DFT (LDA) predicts that HfNbCr2Al2C2 [P3m1] has a volume per atom of 12.7 A^3/atom.
DFT-PBEsol predicts that spinel CdCr2S4 [Fd-3m] (spins ferromagnetic) (remark: doubtful: it includes the strain energy of another functional's geometry) has an enthalpy of formation of -0.72 eV/atom.
DFT-PBEsol gives the praseodymium copper oxide Pr2CuO4 [I4/mmm] (under uniaxial strain of -2% in the [100] direction) a total magnetic moment per atom of 0.50 μ_B/atom.
DFT-PBE predicts that the indium gallium aluminum phosphide InGa2AlP4 [Cm] (pressure: 1.5 GPa) has a computed minimum direct band gap of 1.428 eV.
DFT-PBEsol gives the indium copper oxide In3Cu5O4 [Pm] (pressure: 2 GPa) a longest O bond length in the first coordination shell of 1.934 Å and a change in cell volume of -4.695 %.
PET-OMat-S (machine-learned potential) predicts that the lithium calcium aluminum fluoride LiCaAlF6 [P-31c] ((0001)-plane biaxial strain: +0.75%) has a volume per atom of 12.2 A^3/atom. When unstrained LiCaAlF6 (P-31c) is measured, the volume is 11.57 Å³/atom (diffraction).
PET-MAD-S 1.6 (machine-learned potential) predicts that In2BNAs2 [P3m1] has a GH of 31.79 GPa, a modulus of elasticity (Hill average) of 84.30 GPa, a second-order elastic constant C11 of 113.4 GPa, a second-order elastic constant C12 of 45.72 GPa, a second-order elastic constant C13 of 60.59 GPa and a second-order elastic constant C33 of 196.3 GPa.
DFT-r2SCAN predicts that Pb4Mn4PAs3 [Pmm2] has a DOS near EF (about ±0.4 eV) of 0.497 states/eV per atom and a max. atomic spin moment ms of 3.387 Bohr magnetons.